Simulation summary

With DFT (r2SCAN), we obtain for Ce2 N6 Nd1 Tb3 in C2/m, No. 12 a mean atomic volume of 16 Å³ per atom.

With DFT (r2SCAN), we obtain for Ge4 Ir1 La2 Ni3 in P4̄m2, No. 115 a mean atomic volume of 17 Å³ per atom.

With DFT (r2SCAN), we obtain for O14 P2 Pb3 Po1 Zn3 in P321, No. 150 a mean atomic volume of 14 Å³ per atom.

Calculations on Ba1 Ca3 Cs4 F12 in Im3̄m, No. 229 with DFT (r2SCAN) yield a mean atomic volume of 20 Å³ per atom.

In the lab, Cu1 O14 S2 Te2 Yb2 (P-1) shows a volume of 13.93 Å³/atom (100 K, diffraction). Calculations on Cu1 O14 S2 Te2 Yb2 in P1̄, No. 2 with DFT (r2SCAN) yield a mean atomic volume of 14 Å³ per atom.

Calculations on Cr2 Te6 Ti1 in C2/m, No. 12 with r2SCAN+rVV10 yield a mean atomic volume of 27 Å³ per atom.

With r2SCAN+rVV10, we obtain for C₁₁H₁₂O₃ in P2₁, No. 4 a mean atomic volume of 8 Å³ per atom.

With DFT (r2SCAN), we obtain for Ir1 Sn4 Y2 in Amm2, No. 38 a mean atomic volume of 25 Å³ per atom.

With DFT (r2SCAN), we obtain for Ga3 Pt1 Sc2 in P3m1, No. 156 a mean atomic volume of 18 Å³ per atom.

Calculations on Au2 Ba8 Ni1 in C2/m, No. 12 with r2SCAN+rVV10 yield a mean atomic volume of 49 Å³ per atom.

With DFT (r2SCAN), we obtain for Ga3 In2 Mg4 in C2/m, No. 12 a mean atomic volume of 20 Å³ per atom.

Calculations on Mo5 Rh6 W1 in Cmmm, No. 65 with DFT (r2SCAN) yield a mean atomic volume of 15 Å³ per atom.

Calculations on Cu1 Ir1 La2 in P2₁/m, No. 11 with DFT (r2SCAN) yield a mean atomic volume of 24 Å³ per atom.

Calculations on Rb2Pm2US6 in C2/m with r2SCAN+rVV10 yield a mean atomic volume of 31 Å³ per atom.

With DFT (r2SCAN), we obtain for Ag1 Al1 In2 in R3m, No. 160 a mean atomic volume of 21 Å³ per atom.

With DFT (r2SCAN), we obtain for B6 Os8 Y3 in Fmmm, No. 69 a mean atomic volume of 14 Å³ per atom.